First-principles data

orthorhombic perovskite potassium metaniobate, under biaxial strain of -0.8% in the (010) plane; r2SCAN+D3(BJ)-ATM; calculated VBM–CBM gap 2.47 eV
In3NAs2 in P3m1, -1% biaxial strain in the (10-10) plane; r2SCAN (remark: without LO-TO splitting); maximum zone-center phonon frequency (no LO-TO splitting) 502 1/cm
GaAl₅P₆ in #115, at a pressure of 2 GPa; PBEsol; V/N 20.0 A^3/atom
cubic aluminium arsenide, under biaxial strain of +2% in the (111) plane, other dimensions fixed; PBEsol+D4; frequency of the lowest Γ-point optical mode (negative values denote imaginary frequencies) 342.1 1/cm; mean electronic dielectric constant ε∞ 9.675; static refractive index n(0) averaged over directions 3.110; extraordinary minus ordinary refractive index -0.028; vs expt.: unstrained AlAs (F-43m): electronic permittivity 8.16; unstrained AlAs (zincblende, F-43m): refractive index 3 (at 900 nm, approximate)
CsKBi₂O₄ in #5; HSE06 (remark: doubtful: it includes the strain energy of another functional's geometry); energy relative to the composition-weighted average of KBiO₂ and CsBiO₂ in their C2/c forms 22.23 meV atom⁻¹
MgHg₂Zn₂Se₅ in #119; r2SCAN; E_f -0.71 eV per atom
YGa₄AlN₆ in #156; r2SCAN; frequency of the lowest Γ-point optical mode (negative values denote imaginary frequencies) 34.40 1/cm; mean electronic dielectric constant ε∞ 5.681; static refractive index n(0) averaged over directions 2.384; extraordinary minus ordinary refractive index -0.071
D022 VNi₃; PBEsol+SOC; near-Fermi-level density of states (DOS, window half-width ≈ 0.2 eV) 0.674 states/eV per atom
BaAuSi₂P₃ in #11; PBEsol; frequency of the lowest Γ-point optical mode (negative values denote imaginary frequencies) 38.27 1/cm; mean electronic dielectric constant ε∞ 11.68; static refractive index n(0) averaged over directions 3.418
Te in P3121; r2SCAN; calculated smallest valence-to-conduction band gap at the same k-point 0.528 eV; vs expt.: band gap 0.32 eV (298 K)
BaS₃ (barium trisulfide) in #12; r2SCAN; mean first-shell distance at the S site 2.417 Å
HfSe in P63/mmc, on the lattice of TiSe; optB86b-vdW; near-Fermi-level density of states (DOS, window half-width ≈ 0.2 eV) 0.361 states/eV per atom; average Fermi velocity 4.460 10⁵ m/s